DFT results

formula & space group & method & remark & result & observed \\
\hline
rhombohedral Ni₄ZnO₈ & R-3m, no. 166 & r²SCAN+U & - & gap slope with pressure -31.6 meV/GPa; theoretical gap slope with log volume 3.71 eV; theoretical least direct gap slope with log volume 3.72 eV; log moment slope with log volume -0.08; hydrostatic bulk modulus 117 GPa & - \\
trigonal PdAg₂F₆ & P-31m, no. 162 & r²SCAN & - & gap slope with pressure -18.6 meV/GPa; theoretical gap slope with log volume 1.42 eV; theoretical least direct gap slope with log volume 1.40 eV; hydrostatic bulk modulus 76.4 GPa & - \\
rhombohedral Sn₃Co₂Te₃ & R-3, no. 148 & r²SCAN & - & gap slope with pressure 24.2 meV/GPa; theoretical gap slope with log volume -1.93 eV; theoretical least direct gap slope with log volume -2.31 eV; hydrostatic bulk modulus 79.7 GPa & - \\
monoclinic CuSbF₅ & C2/c, no. 15 & r²SCAN+rVV10 & - & gap slope with pressure -9.6 meV/GPa; theoretical gap slope with log volume 0.31 eV; theoretical least direct gap slope with log volume 0.02 eV; log moment slope with log volume -0.02; hydrostatic bulk modulus 32.4 GPa & - \\
monoclinic Dy₅B₂O₆F₉ & C2/c, no. 15 & r²SCAN & 4f levels left out & gap slope with pressure 65.5 meV/GPa; theoretical gap slope with log volume -8.43 eV; theoretical least direct gap slope with log volume -8.62 eV; hydrostatic bulk modulus 129 GPa & - \\
trigonal InScMnF₆ & P312, no. 149 & r²SCAN+U & - & gap slope with pressure -179 meV/GPa; theoretical gap slope with log volume 4.71 eV; log moment slope with log volume 0.00; hydrostatic bulk modulus 26.3 GPa & - \\
ZnCaSi₂O₆ clinopyroxene & - & r²SCAN & - & gap slope with pressure 34.2 meV/GPa; theoretical gap slope with log volume -3.85 eV; theoretical least direct gap slope with log volume -4.18 eV; hydrostatic bulk modulus 112 GPa & bulk modulus = 109.6 GPa (single crystal, high-pressure single-crystal X-ray diffraction) \\
tetragonal MgLiKS₂ & I-4m2, no. 119 & r²SCAN & - & gap slope with pressure 137 meV/GPa; theoretical gap slope with log volume -3.82 eV; hydrostatic bulk modulus 27.8 GPa & - \\
triclinic C₁₉H₁₄NP & P-1, no. 2 & r²SCAN+rVV10 & - & gap slope with pressure -95.9 meV/GPa; theoretical gap slope with log volume 1.03 eV; theoretical least direct gap slope with log volume 1.09 eV; hydrostatic bulk modulus 10.7 GPa & - \\
rhombohedral CaHfB₂O₆ & R-3, no. 148 & r²SCAN & - & gap slope with pressure 14.1 meV/GPa; theoretical gap slope with log volume -1.67 eV; theoretical least direct gap slope with log volume -1.67 eV; hydrostatic bulk modulus 118 GPa & - \\
Hf2Fe2RhIrAl2 & P-4m2 & r²SCAN & - & gap slope with pressure 2.8 meV/GPa; theoretical gap slope with log volume -0.57 eV; theoretical least direct gap slope with log volume -0.59 eV; hydrostatic bulk modulus 207 GPa & - \\
C26H32N4O8Zn & P-1 & r²SCAN+rVV10 & - & gap slope with pressure -102 meV/GPa; theoretical gap slope with log volume 1.61 eV; theoretical least direct gap slope with log volume 1.49 eV; hydrostatic bulk modulus 15.8 GPa & - \\